Simulation summary

Within GGA-PBE, rock-salt TaC is found to have a volume per atom of 11.2 Å^3/atom. In experiments on it, the volume is 11.04 Å³/atom (diffraction).